Calculated properties

- ZrTiZnGa in I-4m2, -1.2% biaxial strain in the (001) plane: DFT (LDA) atomic volume 16 Å³ per atom
- Mg2Al2Se5 in No. 164: rev-vdW-DF2 atomic volume 23 Å³ per atom
- epsilon-FeSi, at 12 GPa: PET-OMat-S (machine-learned potential) atomic volume 10 Å³ per atom
- ordered In0.4Ga0.6As in No. 44: DFT-r2SCAN atomic volume 25 Å³ per atom
- CS2 in No. 136, at 4 GPa: HSE06+D3 atomic volume 21 Å³ per atom
- PbRuO3 in No. 62: DFT-PBEsol atomic volume 12 Å³ per atom
- CeIrAl4Ga2 in No. 123: vdW-DF2 atomic volume 20 Å³ per atom
- BaNbS3 in No. 221: DFT-HSE06 atomic volume 23 Å³ per atom
- SrCaNi4F12 in No. 12, -1% biaxial strain in the (001) plane: DFT-HSE06 atomic volume 13 Å³ per atom
- C16H20S2 in No. 2, at 4 GPa: HSE06+D3(BJ) atomic volume 8 Å³ per atom
- Cu2Ag in No. 139: DFT-r2SCAN atomic volume 13 Å³ per atom
- MoMn3Se4 in No. 215: DFT-r2SCAN (remark: doubtful) atomic volume 24 Å³ per atom
- Ti2TaNi in P4/mmm: DFT-r2SCAN atomic volume 16 Å³ per atom
- Fe2Ni in No. 164, -3% biaxial strain in the (11-20) plane: EAM (force field) atomic volume 10 Å³ per atom
- ordered W0.6Mo0.4 in No. 69, -0.75% uniaxial strain along [001]: DFT-r2SCAN atomic volume 16 Å³ per atom
- ScInSeTe2 in No. 160: r²SCAN+D3(BJ) atomic volume 29 Å³ per atom
- CrAl3 in No. 139, +2% uniaxial strain along [001]: DFT-PBEsol (remark: not the ground state) atomic volume 14 Å³ per atom
- RbAgSiF6 in No. 149: DFT-PBEsol atomic volume 17 Å³ per atom
- rock-salt MgS: PET-OMAD-S (machine-learned potential) atomic volume 17 Å³ per atom [experiment: volume 17.61 Å³/atom (diffraction)]
- La2Ru3CoAl4 in P-4m2: PET-OMat-S (machine-learned potential) atomic volume 19 Å³ per atom
- LaTeO in Cmce, +0.5% biaxial strain in the (001) plane: DFT-PBEsol atomic volume 23 Å³ per atom
- SrRuO3 in No. 186, at 15 GPa: SevenNet-0 (machine-learned potential) (remark: doubtful) atomic volume 12 Å³ per atom [experiment: SrRuO3 (Pnma) at ambient pressure: volume 12.08 Å³/atom (diffraction)]
- ordered Mo2Si0.5Ge0.5 in No. 26: DFT-r2SCAN atomic volume 15 Å³ per atom
- C2H3AuClN in No. 11, at 0.5 GPa: rVV10 atomic volume 13 Å³ per atom
- tetragonal AgInS2: DFT-PBEsol atomic volume 24 Å³ per atom [experiment: volume 24.16 Å³/atom (diffraction)]
- Ti2MoRh in P4/mmm, P4/mmm order with 33% unlike pairs: DFT-PBEsol atomic volume 15 Å³ per atom
- ordered Hf1.5Zr0.5C in No. 6, -1% uniaxial strain along [010]: DFT-PBEsol atomic volume 16 Å³ per atom
- Hf2Zr2CN3 in No. 156: DFT-r2SCAN atomic volume 12 Å³ per atom
- RePdO4 in P21/c: DFT-r2SCAN atomic volume 11 Å³ per atom
- BaSrTi2O6 in No. 225: SevenNet-l3i5 (machine-learned potential) atomic volume 13 Å³ per atom
- LiLa2TaO6 in P21/c: r²SCAN+SOC atomic volume 13 Å³ per atom
- β-Zn2V2O7 in C2/m: DFT-PBEsol (remark: doubtful: it relaxed to a cell whose proportions differ from the given one's by over 8%) atomic volume 12 Å³ per atom [experiment: volume 12.71 Å³/atom (diffraction)]